First-principles data

| compound | symmetry | case | theory | remark | ΔE<sub>f</sub> [eV per atom] | measured |
|---|---|---|---|---|---|---|
| PtGe2 | Pnnm | - | DFT (r2SCAN) | - | -0.33 | - |
| rock-salt ScN | Fm-3m | - | DFT-PBEsol | doubtful: it includes the strain energy of another functional's geometry | -2.07 | formation enthalpy = -75 kcal/mol (298 K) |
| LaYGa2O6 | R32 | - | SevenNet-l3i5 (machine-learned potential) | - | -2.64 | - |
| LiCuIn<sub>2</sub>F<sub>8</sub> | C2/m | - | rev-vdW-DF2 | - | -2.29 | - |
| AgAsO3 | C2/c | - | DFT-PBE | - | -0.82 | - |
| SrNi<sub>2</sub>Ge<sub>2</sub> | I4/mmm | - | r²SCAN+rVV10 | doubtful: it includes the strain energy of another functional's geometry | -0.55 | - |
| eta-AuSn<sub>4</sub> | Ccce | - | PET-OMat-S (machine-learned potential) | - | -0.09 | AuSn4 (η, Aea2): formation enthalpy = -38.7 kJ/mol (273 K) |
| Ag<sub>2</sub>CuSn | Pmn2<sub>1</sub> | - | MACE-MPA-0 (machine-learned potential) | - | 0.04 | - |
| SnPb<sub>2</sub>Mg<sub>3</sub>Se<sub>6</sub> | C2/m | - | DFT-PBEsol | doubtful: it includes the strain energy of another functional's geometry | -0.82 | - |
| ZrSn3O8 | I-42m | - | DFT-PBE | - | -1.94 | - |
| ZnCd<sub>5</sub>S<sub>2</sub>Se<sub>4</sub> | R3 | - | MACE-MPA-0 (machine-learned potential) | - | -0.65 | - |
| Cu2SnS3 | Cc | - | PET-OMAD-S (machine-learned potential) | - | -0.37 | formation enthalpy = -264 kJ/mol (from its formation enthalpy from sulphides) |
| In2Ga4AlAuSb8 | Cm | - | DFT-PBE | - | -0.10 | - |
| Mo2Cr | I4/mmm | - | DFT-PBE | - | 0.07 | - |
| CrTiCN | P4/mmm | - | MACE-MPA-0 (machine-learned potential) | not the ground state | -0.70 | - |
| Y<sub>2</sub>O<sub>3</sub> | R-3c | - | DFT-PBE | - | -3.55 | Y2O3 (Ia-3): formation enthalpy = -1905.3 kJ/mol (298 K) |
| HfRuB | P-62m | - | DFT-PBEsol | - | -0.79 | - |
| SnSi<sub>5</sub>Ge<sub>6</sub> | P-4m2 | - | DFT-PBE | - | 0.06 | - |
| PbSnSTe | R3m | - | revTPSS | doubtful: it includes the strain energy of another functional's geometry | -0.41 | - |
| ordered Al<sub>0.5</sub>In<sub>1.5</sub>NP | Cm | - | DFT (r2SCAN) | doubtful: it includes the strain energy of another functional's geometry | -0.31 | - |
| Ti<sub>2</sub>CoAl<sub>3</sub> | P4mm | - | MACE-MPA-0 (machine-learned potential) | - | -0.33 | - |
| Al<sub>3</sub>In<sub>3</sub>Se<sub>4</sub>S<sub>2</sub> | - | ultrathin sheet | DFT-PBE | - | -0.65 | - |
| HfZrGeTiO<sub>8</sub> | I-4 | - | DFT (r2SCAN) | doubtful: it includes the strain energy of another functional's geometry | -3.23 | - |
| NaLi<sub>3</sub>TiSe<sub>4</sub> | P-43m | - | DFT-PBEsol | - | -1.16 | - |